Calculated properties

(0001)-oriented Al<sub>3</sub>Co surface [P6<sub>3</sub>/mmc, hexagonal], film thickness 11.2 Å by rVV10 => DOS within ~0.2 eV of E<sub>F</sub> 0.599 states/eV per atom
Sc3Pd2NiSn3 [P31m], Sb substituting for Sn, 1 in 9 by OFR2 => DOS within ~0.4 eV of E<sub>F</sub> 0.395 states/eV per atom
ClHLu [R-3m, rhombohedral] by r²SCAN+D3(BJ) => formation energy per atom -1.62 eV/atom
hcp Co, substitutional Al dopant (Al<sub>Co</sub>), 1 in every 36 substituted by r²SCAN+rVV10 => energy of substitution -0.45 eV
(001)-oriented Rb<sub>2</sub>SnSrTe<sub>4</sub> surface [I-42m, tetragonal], film thickness 11.9 Å by rev-vdW-DF2 => electron affinity (EA) 4.21 eV
Al<sub>2</sub>CuPt<sub>3</sub> [P4/mmm, tetragonal], Ag substitutional on Cu (Ag<sub>Cu</sub>), 1 in every 4 substituted by BEEF-vdW (remark: doubtful: it includes the strain energy of another functional's geometry) => energy of substitution 0.33 eV
(100)-oriented Ba<sub>2</sub>Ge<sub>2</sub>OY<sub>2</sub> surface [I4/mmm, tetragonal], film thickness 7.0 Å by HISS => computed bandgap energy 0.00 eV
ordered GeS<sub>0.5</sub>Se<sub>0.5</sub> [P3m1, trigonal], neutral Se vacancy (V<sub>Se</sub>) (site 3 of 3), simulation box of 48 atoms by HISS => computed largest energy gap near the Fermi level 0.633 eV, computed E<sub>LUMO</sub> − E<sub>HOMO</sub> 0.633 eV [measured: undoped GeS0.5Se0.5 (alloy, Pnma): band gap = 1.28 eV (optical absorption)]
NbCuSn [Pnma], (010) surface, 3.9 Å film by HSE06 (remark: doubtful: it includes the strain energy of another functional's geometry) => surface energy 1.45 J/m2
Ni<sub>3</sub>P [Cmcm, orthorhombic] by r²SCAN+rVV10 => DOS within ~0.2 eV of E<sub>F</sub> 0.405 states/eV per atom
Zr4Ag4Si3Ge5 [I4mm] by r2SCAN => formation energy per atom -0.37 eV/atom
Co<sub>6</sub>Fe<sub>5</sub>Ga [Immm, orthorhombic] by PBEsol => DOS within ~0.4 eV of E<sub>F</sub> 0.762 states/eV per atom, spin polarization near E<sub>F</sub> -54.18 %, Hill-averaged shear modulus G<sub>H</sub> 102.0 GPa, polycrystalline Young's modulus (Hill) 263.9 GPa, maximum atom-resolved spin moment 2.790 μ_B, Poisson's ratio ν<sub>H</sub> in the Hill approximation 0.293
C<sub>6</sub>HfNb<sub>3</sub>Ta<sub>2</sub> [P3m1, trigonal], P substitutional on C (P<sub>C</sub>) (site 5 of 6), 1 in every 24 substituted by MACE-MPA-0 (machine-learned potential) => energy of substitution 0.85 eV
AlCaCu [I4/mmm, tetragonal], neutral interstitial Cu (Cu<sub>i</sub>), simulation box of 30 atoms by r2SCAN => DOS within ~0.4 eV of E<sub>F</sub> 0.338 states/eV per atom
ordered NaInAs<sub>0.25</sub>P<sub>0.75</sub> [P1, triclinic] by r²SCANh => computed bandgap energy 1.15 eV
BCaRu [P4/nmm, tetragonal] by PBEsol => atomic volume 20.8 Å3/atom